With RPBE, we obtain for In7BP6As2 in Pm, monoclinic an electron band mass of 0.09 m_0.

With HSE03, we obtain for Pt3Ti3Ge2Si in C222, orthorhombic a calculated energy band gap of 1.45 eV.

With PBE, we obtain for layered hexagonal AlN in P63/mmc a length of lattice vector a of 3.312 Å, a c lattice constant of 4.187 Å, a theoretical density of 3.422 g/cm^3, a mean NN distance of 1.912 Å, a shortest N–neighbor distance in the first coordination shell of 1.912 Å and a longest N–X distance (X = first-shell neighbor) of 2.094 Å. In experiments on AlN (2H, P63mc), the density is 3.26 g/cm³.

Calculations on InGaAlAs3 in Imm2 with PET-OMAD-S (machine-learned potential) yield a Voigt–Reuss–Hill shear modulus of 30.30 GPa, a Young's modulus E in the Hill approximation of 78.02 GPa, a Voigt-Reuss-Hill Poisson ratio ν_VRH of 0.287, a Vickers hardness (empirical model) of 4.576 GPa, a longitudinal sound speed in the polycrystalline material of 4.542 km/s and a polycrystalline shear wave velocity of 2.481 km/s.

With PBEsol, we obtain for SiGa in F-43m, cubic (remark: doubtful) a length of lattice vector a of 5.583 Å and a mean NN distance of 2.417 Å.

Calculations on ZnNSe3 in C2/m, monoclinic with LDA yield a DOS near E_F (about ±0.2 eV) of 0.242 states/eV per atom.

With PBEsol, we obtain for InGaAlP3 in P3m1 (+3% biaxial strain in the (0001) plane) (remark: doubtful) a total (electronic + ionic) dielectric constant of 13.5.

Calculations on Au2Ag3In3 in Pmm2 with PBEsol yield a length of lattice vector a of 3.146 Å, a lattice parameter b of 9.408 Å, a c lattice constant of 5.064 Å, a theoretical density of 11.77 g/cm^3, a mean NN distance of 2.886 Å and a shortest In–neighbor distance in the first coordination shell of 2.869 Å.

Calculations on ordered Ag3OCl0.5Br0.5 in P4/mmm, tetragonal with r2SCAN (remark: doubtful: it includes the strain energy of another functional's geometry) yield a heat of formation of -0.26 eV per atom.

With SevenNet-0 (machine-learned potential), we obtain for Ni2FeMoP2 in Amm2, orthorhombic a softest optical mode frequency at q = 0 (negative if unstable) of -88.32 cm⁻¹.

With MEAM (force field), we obtain for Fe3Co5 in Amm2 a softest optical mode frequency at q = 0 (negative if unstable) of 121.0 cm⁻¹.

Calculations on Pb2SnTiO6 in R3m (+1.6% uniaxial strain along [0001]) with PET-OMat-S (machine-learned potential) yield an energy relative to the unstrained structure of 1.646 meV/atom and a uniaxial tensile stress (negative in compression) of 2.473 GPa.

Calculations on Lu2Si3N4O3 in P-421m, tetragonal with PBE yield a theoretical density of 6.354 g/cm^3, a mean NN distance of 1.794 Å, a length of lattice vector a of 7.586 Å, a c lattice constant of 4.889 Å and a ⟨d⟩ from the Lu site to its 9 NNs of 2.535 Å.

With HSE06@PBE, we obtain for Al2GaAs3 in Imm2, orthorhombic (at 1.5 GPa) a calculated energy band gap of 2.03 eV.

With Stillinger-Weber (force field), we obtain for wurtzite HgS in P63mc a Voigt–Reuss–Hill shear modulus of 24.23 GPa, a Young's modulus E in the Hill approximation of 65.04 GPa, a c11 of 102.7 GPa, a c12 of 54.01 GPa, a c13 of 49.00 GPa and a c33 of 107.7 GPa.

Calculations on W4Ta in C2/m, monoclinic (biaxially strained by -1.2% in the (001) plane) with EAM (force field) yield a volume per atom of 16.0 Å^3/atom.

With GLLB-SC, we obtain for a sheet of GeBiInTe4 (+1% biaxial strain in its plane) a harmonic mean of the directional hole effective masses of 0.396 m_0.

With LDA, we obtain for VSe in Fm-3m, cubic (initial space group R-3m) (remark: not the ground state; doubtful: it includes the strain energy of another functional's geometry) a heat of formation of -0.26 eV per atom.

With PBE0@PBE, we obtain for diopside (CaMgSi2O6) in C2/c (-1.5% uniaxial strain along [010]) a calculated energy band gap of 7.59 eV.

With SCAN, we obtain for AlFe2B2 MAB phase a DOS near E_F (about ±0.2 eV) of 0.189 states/eV per atom, a spin polarization ratio near the Fermi energy of 27.07 % and a maximum atom-resolved spin moment of 1.547 Bohr magnetons. Measurements on AlFe2B2 (Cmmm) find an ordered moment of 1.4 μB (orthorhombic AlFe2B2 type, for Fe, neutron powder diffraction).

With LDA, we obtain for NiPt2CoGe4 in Pm, monoclinic a calculated energy band gap of 0.00 eV.

Calculations on Al2VTi in Pmmm, orthorhombic (lattice parameters set to TiVSi2 values) with PBE yield a DOS near E_F (about ±0.2 eV) of 0.779 states/eV per atom and an average electron speed at the Fermi level of 3.576 10⁵ m/s.

Calculations on ZnSiO3 in C2/m, monoclinic (uniaxial [010] strain of -2.25%) with AM05 yield a calculated energy band gap of 2.85 eV.

Calculations on ZrP2 in Pnma, orthorhombic with PBE yield a DOS near E_F (about ±0.4 eV) of 0.174 states/eV per atom.